Calculated properties

Formula	Symmetry	Case	Theory	Remark	Result
Au2RhSc2	I4/mmm	-	r2SCAN	-	shear modulus G 35 GPa; Young modulus 97 GPa
half-Heusler RuTeZr	-	-	an optimally tuned hybrid (PBE-based)	-	SR exact-exchange weight from optimal tuning 4.4 %; spread of the Wannier function used for tuning 5.01 Å²
Cl6MoW2	Cmce	-	r2SCAN+rVV10	-	atomic volume 24.6 Å^3/atom
Ba9Pd6O2	R-3	-	r2SCAN	-	ΔEf -1.03 eV per atom
B3Ga2O9Tl(10-2) slab	C2/c	-	r2SCAN+rVV10	-	VBM depth below vacuum (semi-local functional) 7.93 eV; CBM depth below vacuum (semi-local functional) 4.80 eV
BaIrMg	P4/nmm	-	r2SCAN	-	shear modulus G 21 GPa; Young modulus 54 GPa
CuInS4Ti	P4122	-	r2SCAN+rVV10	-	total magnetic moment per atom 0.00 μB/atom
HfMo7N12	Cm	-	PBEsol	-	ΔEf -0.66 eV per atom
Mn2N9Ni2Th5(001) slab	Immm	-	r2SCAN	on (001), next to N and Th	r2SCAN dissociative adsorption energy of H2 (adjacent fragments) -0.30 eV
AuIn17Sb6S36	Pm	-	HSEsol	-	atomic volume 23.1 Å^3/atom
Cu3O11SnTa3	R-3c	-	r2SCAN+U	-	ΔEf -2.32 eV per atom
NaNi2AlO6	P2/m	-	r2SCAN+U+rVV10	-	bulk modulus B0 72 GPa
BaNb8O14	P-3m1	-	r2SCAN	-	ΔEf -2.72 eV per atom
BaLaPdRh	Pmmn	-	r2SCAN+rVV10	-	ΔEf -0.62 eV per atom
Ni2SnY6	Immm	-	r2SCAN	-	atomic volume 25.8 Å^3/atom
CLiN2Na	P4/nmm	-	r2SCAN+rVV10	-	total magnetic moment per atom 0.00 μB/atom
MgCdTe2	I-42d	-	r2SCAN+rVV10	-	electron effective mass in the lightest direction 0.17 m0; largest principal value of the conduction-band effective mass tensor 0.17 m0; interband spacing to the next-higher band at the electron band edge 0.89 eV; smallest splitting between the lowest and next conduction bands near the conduction band minimum 0.81 eV; splitting between the spin-up and spin-down conduction band minima 0.00 eV; minimum eigenvalue of the hole effective-mass tensor 0.77 m0
Fe6Ta6Ti(11-20) slab	R-3m	-	r2SCAN	-	surface energy per unit area 2.83 J/m2
Bi2SiO5	Cmc21	-	r2SCAN	-	ion-clamped dielectric constant (r²SCAN) 4.55
MoIr2	Pnma	-	r2SCAN	-	bulk modulus B0 350 GPa
AlLiN4PY	I-4	-	an estimate of Ce³⁺'s light (PBEsol ΔSCF and a learned potential's force constants, scaled to measurement)	-	estimated Ce³⁺ 5d→4f emission energy 2.44 eV
O3PdRa2(001) slab	Immm	-	r2SCAN+rVV10	-	surface energy per unit area 0.58 J/m2
GeMgTe2	R-3m	-	r2SCAN+rVV10	-	atomic volume 26.5 Å^3/atom
GaGeTi4	P-6m2	O at an interstitial site (O_{i})	r2SCAN	-	binding energy of a single interstitial O atom 3.58 eV; effective volume of one added oxygen atom 7.7 Å3; change in the cell's net magnetic moment due to a single oxygen interstitial -3.39 μ_B